ScAlN2 (space group P4/nmm), at 1.5 GPa
functional: PET-OMAD-S (machine-learned potential)
remark: without LO-TO splitting
top zone-centre optical mode: 770 cm^-1

ordered BaHf₀.₅Ti₀.₅RhP₂ (space group C222)
functional: HSE06 hybrid DFT
density of states within about 0.4 eV of the Fermi energy: 0.317 states/eV per atom
G_H: 30.48 GPa
Hill Young's modulus E_H: 81.09 GPa
maximum phonon frequency at Γ (simulation cell): 365.5 cm^-1
mixing energy relative to BaTiRhP₂ and BaHfRhP₂ in the I-4m2 structure: 6.906 meV atom⁻¹
VRH Poisson's ratio: 0.330

B33 NiTi, -1% (001) biaxial strain
functional: HSEsol
calculated band-gap energy: 0.0 eV
experimental value: unstrained NiTi (phase not stated): band gap 0 eV (metallic, no gap)

ordered Mg₀.₅Zn₀.₅O (space group P4/mmm), under an applied pressure of 15 GPa
functional: r2SCAN meta-GGA
orientation-averaged phonon thermal conductivity at room temperature: 38.46 W/(m K)
lattice thermal conductivity perpendicular to the c axis at room temperature: 38.26 W/(m K)
lattice thermal conductivity κ_L along c at room temperature: 38.84 W/(m K)
mean phonon thermal conductivity κ_ph at room temperature, excluding phonon-isotope scattering: 40.44 W/(m K)

MgZnSe2 (space group P3m1)
functional: DFT-LDA
mean atomic volume: 23 Å³/atom

ordered SnCd₂Se₀.₅Te₂.₅ (space group P3m1)
functional: HSE06 hybrid DFT
calculated band-gap energy: 0.0 eV

Cs₂ZrCl₆ (space group P-3m1), ε = +1.5% along [1-100], all other strain components zero
functional: vdW-DF-cx
calculated smallest valence-to-conduction band gap at the same k-point: 3.643 eV
experimental value: Cs2ZrCl6 (Fm-3m): optical gap 4.77 eV (nanostructure, UV-visible absorption onset)

ordered NaBeAs₀.₂₅P₀.₇₅ (space group I4mm), under an applied pressure of 3 GPa
functional: r²SCAN+D4
static dielectric constant: 11

PdCo₂InSb (space group P3m1)
functional: DFT-LDA
density of states within about 0.2 eV of the Fermi energy: 0.735 states/eV per atom

Ba₂HFI₂ (space group P-4m2), ε = +1.6% along [110], all other strain components zero
functional: r2SCAN meta-GGA
lowest q = 0 optical phonon frequency ν_opt (minus sign if imaginary): 62.02 cm^-1
average high-frequency dielectric constant: 3.784
long-wavelength index of refraction (isotropic average): 1.945

Cs₂ZrBrCl₅ (space group Cm)
functional: DFT (PBEsol)
polycrystalline transverse sound velocity: 1.284 km/s
elastic Debye temperature θ_D: 135.7 K

In₄N₃P (space group P3m1)
functional: HSEsol+SOC
mean atomic volume: 17 Å³/atom

AgCuIn₂Te₄ (space group I-42m)
functional: HSE06 hybrid DFT
E_form: -0.4 eV/atom

ordered Mg₀.₄Zn₀.₆O (space group I-4m2), under an applied pressure of 6 GPa
functional: r2SCAN meta-GGA
volumetric change: -3.832 %

EuAg₂Si₂ (space group I4/mmm)
functional: r2SCAN meta-GGA
lowest q = 0 optical phonon frequency ν_opt (minus sign if imaginary): 94.62 cm^-1

TiIr₃O₈ (space group R-3)
functional: DFT (PBEsol)
calculated band-gap energy: 0.0 eV